{"formula": "hexagonal La₂SnN₂S₂", "sg": "P6̄m2", "case": "at 1 GPa", "xc": "HSE06", "remark": "doubtful: the step to a band edge, which was taken from another method's bands, may not hold here", "calculated energy gap [eV]": 0.0}
{"formula": "BaCaHf2O6", "sg": "Pmm2", "case": "at 6 GPa", "xc": "HSE06@PBE", "calculated energy gap [eV]": 5.6}
{"formula": "α-silicon nitride", "case": "-1% biaxial strain in the (0001) plane", "experiment": "unstrained Si3N4 (P31c): optical gap = 5.6 eV (powder, diffuse reflectance edge)", "xc": "HSE06@PBE", "calculated energy gap [eV]": 6.3}
{"formula": "AgGaTe2", "sg": "R3m", "experiment": "AgGaTe2 (chalcopyrite, I-42d): band gap = 1.32 eV (direct)", "xc": "LDA", "calculated energy gap [eV]": 0.0}
{"formula": "hexagonal Y₂ScAlO₆", "sg": "P6̄m2", "case": "at 9 GPa", "xc": "PBEsol0", "calculated energy gap [eV]": 5.6}
{"formula": "Sc2InN3", "sg": "I4/mmm", "xc": "PBE", "calculated energy gap [eV]": 0.6}
{"formula": "In₃GaSe₄", "case": "free-standing 2D crystal, +1% biaxial strain in its plane", "xc": "HSE06@PBE", "calculated energy gap [eV]": 2.3}
{"formula": "cubic CoPd", "sg": "Pm3̄m", "case": "on the lattice of CoFe", "experiment": "unstrained Pd0.5Co0.5 (alloy): band gap = 0 eV (metallic, no gap)", "xc": "PBE", "calculated energy gap [eV]": 0.0}
{"formula": "dhcp silver", "case": "+2.4% biaxial strain in the (0001) plane, other dimensions held", "experiment": "unstrained Ag (phase not stated): band gap = 0 eV (a metal, no gap)", "xc": "r2SCAN", "calculated energy gap [eV]": 0.0}
{"formula": "cubic Cs₂GeI₆", "sg": "Fm3̄m", "xc": "HSE06", "calculated energy gap [eV]": 0.0}
{"formula": "trigonal GaIn₂N₃", "sg": "P3m1", "xc": "WC", "calculated energy gap [eV]": 0.0}
{"formula": "zinc-blende ZnSe", "sg": "F-43m", "experiment": "band gap = 2.69 eV (direct)", "xc": "GW (G0W0@PBE)", "calculated energy gap [eV]": 2.6}
{"formula": "monoclinic V₂TaNbO₈", "sg": "C2/m", "case": "+3% uniaxial strain along [100]", "xc": "PBE", "calculated energy gap [eV]": 0.0}
{"formula": "cubic In₃GaAs₄", "sg": "P4̄3m", "experiment": "In3GaAs4 (alloy, F-43m): band gap = 0.57 eV (13 K, photoluminescence)", "xc": "B3LYP", "calculated energy gap [eV]": 0.6}
{"formula": "monoclinic Ge₄SSe₃", "sg": "Pm", "case": "-1% uniaxial strain along [100]", "experiment": "GeS0.25Se0.75 (alloy, Pnma): band gap = 1.27 eV (nanostructure, diffuse reflectance)", "xc": "rev-vdW-DF2", "calculated energy gap [eV]": 0.7}
{"formula": "orthorhombic BST50 (BaSrTi₂O₆)", "sg": "Imm2", "experiment": "Ba0.5Sr0.5TiO3 (alloy, Pm-3m): optical gap = 3.05 eV (film, spin-coated at 5500 rpm on Si, annealed at 850 C, Tauc plot from reflectance)", "xc": "GW (G0W0@PBE)", "calculated energy gap [eV]": 3.6}
{"formula": "hexagonal titanium orthosilicate (TiSiO₄)", "sg": "P6₃mc", "case": "+1% biaxial strain in the (0001) plane, other dimensions held", "xc": "HSE06", "calculated energy gap [eV]": 5.7}
{"formula": "orthorhombic CuAl₄", "sg": "Ccce", "case": "at 2.5 GPa", "xc": "r2SCAN", "calculated energy gap [eV]": 0.0}
{"formula": "indium monoselenide (InSe)", "case": "free-standing 2D crystal", "xc": "PBE0@PBE", "calculated energy gap [eV]": 3.1}
{"formula": "orthorhombic lead zirconate (PbZrO₃)", "sg": "Amm2", "case": "+0.8% biaxial strain in the (001) plane", "xc": "WC", "calculated energy gap [eV]": 2.6}
{"formula": "tetragonal silica (SiO₂)", "sg": "I4/mmm", "experiment": "SiO2 (phase not stated): band gap = 9.0 eV (indirect)", "xc": "HSE06@PBE", "calculated energy gap [eV]": 7.2}
{"formula": "cubic Cs₂AuAsBr₆", "sg": "Fm3̄m", "case": "on the lattice of Cs2AuAsCl6", "xc": "PBEsol", "calculated energy gap [eV]": 0.0}
{"formula": "wurtzite zinc oxide", "sg": "P6₃mc", "experiment": "band gap = 3.3 eV (298 K)", "xc": "HSE06@PBE", "calculated energy gap [eV]": 2.6}
{"formula": "tetragonal Sn₂HfTiO₆", "sg": "I4mm", "xc": "PBE", "calculated energy gap [eV]": 1.5}
{"formula": "rhombohedral GeSb₂S₂Te₂", "sg": "R3̄m", "xc": "r²SCAN+rVV10", "calculated energy gap [eV]": 0.0}
{"formula": "rhombohedral ScLaBiFeO₆", "sg": "R3", "xc": "PBEsol", "calculated energy gap [eV]": 0.8}
{"formula": "wurtzite CdS", "sg": "P63mc", "case": "+2.4% uniaxial strain along [0001]", "experiment": "unstrained CdS (P63mc): band gap = 2.41 eV", "xc": "HSE06@PBE", "calculated energy gap [eV]": 2.0}
{"formula": "orthorhombic SrAl₂HfO₆", "sg": "Imm2", "xc": "HSE06@PBE", "calculated energy gap [eV]": 5.9}
{"formula": "Sb2SSeTe", "sg": "R3m", "case": "+1.5% biaxial strain in the (0001) plane", "xc": "GW (G0W0@PBE)", "calculated energy gap [eV]": 0.5}
{"formula": "orthorhombic ScVGaAs", "sg": "Pmn2₁", "case": "at 12 GPa", "xc": "PBEsol", "calculated energy gap [eV]": 0.0}
{"formula": "zinc-blende indium phosphide", "experiment": "band gap = 1.35 eV (cubic (-43m))", "xc": "HSE06", "calculated energy gap [eV]": 1.6}
{"formula": "orthorhombic WMoO₆", "sg": "Amm2", "case": "+1.2% shear strain between [100] and [010]", "xc": "r2SCAN", "calculated energy gap [eV]": 1.4}